Simulation summary

| crystal | space group | theory | result | measured |
|---|---|---|---|---|
| cubic zirconium(IV) oxide | - | hybrid DFT (HSE06) | calculated lowest direct bandgap 5.43 eV; ρ 6.28 g/cm3; E_compound − E_competing phases 58 meV/atom | density = 5.9 g/cm³ (cubic, stabilised with CaO); ZrO2 (monoclinic, P21/c): smallest direct gap = 5.3 eV (electron energy loss spectroscopy) |
| M-antimony(III) oxide fluoride | - | HSE06+D3 | calculated lowest direct bandgap 4.41 eV; calculated energy gap including spin-orbit interaction 4.38 eV; ρ 5.39 g/cm3; E_compound − E_competing phases -8 meV/atom | - |
| Ag2ZnSiTe4 | I-4, tetragonal | hybrid DFT (HSE06) | calculated lowest direct bandgap 1.56 eV | - |
| tricesium bismuthide | Fm-3m, cubic | hybrid DFT (HSE06) | calculated lowest direct bandgap 1.39 eV; calculated energy gap including spin-orbit interaction 0.52 eV | band gap = 0.55 eV (β) |
| Cs3As2Br9 | P-3m1 | hybrid DFT (HSE06) | calculated lowest direct bandgap 2.55 eV | - |
| SrSbO2Cl | Cmcm, orthorhombic | hybrid DFT (HSE06) | calculated lowest direct bandgap 4.33 eV | - |
| BiMgS2Br | C2/m | hybrid DFT (HSE06) | calculated lowest direct bandgap 3.13 eV | - |
| OsSbS | P2_1/c, monoclinic | hybrid DFT (HSE06) | calculated lowest direct bandgap 2.10 eV; ρ 10.40 g/cm3; E_compound − E_competing phases -35 meV/atom | band gap = 1.2 eV (thermal gap, from data above 700 K, resistivity vs temperature), density = 10.35 g/cm³ (arsenopyrite type, 298 K, X-ray density) |
| platinum vanadium oxide (PtVO4) | Cmmm, orthorhombic | hybrid DFT (HSE06) | calculated lowest direct bandgap 1.34 eV | - |
| calcium germanide (Ca9Ge5) | P6_3/m, hexagonal | hybrid DFT (HSE06) | calculated lowest direct bandgap 0.55 eV | - |
| lanthanum mercury oxide (La2Hg3O6) | R-3c, rhombohedral | hybrid DFT (HSE06) | calculated lowest direct bandgap 3.97 eV | - |
| ZnSiAsP | I2_12_12_1, orthorhombic | DFT (r2SCAN) | calculated lowest direct bandgap 1.49 eV | - |